First-principles data

Ru, at 2 GPa by WC → volume 13.4 Å3/atom [experiment: Ru (P63/mmc) at ambient pressure: volume 13.57 Å³/atom (diffraction)]
ordered In0.5Ga0.25Al0.25P (P1), Cm order with 54% unlike pairs by PBE+D3(BJ) → energy relative to the Cm ordering with 46% unlike pairs -12.43 meV atom⁻¹
ZnS (P6_3mc) by mBJ → theoretical energy gap 3.67 eV [experiment: ZnS (β, F-43m): band gap 3.6 eV (0 K)]
PbZnSSe (P3m1) by PET-OMat-S (machine-learned potential) → volume 29.3 Å3/atom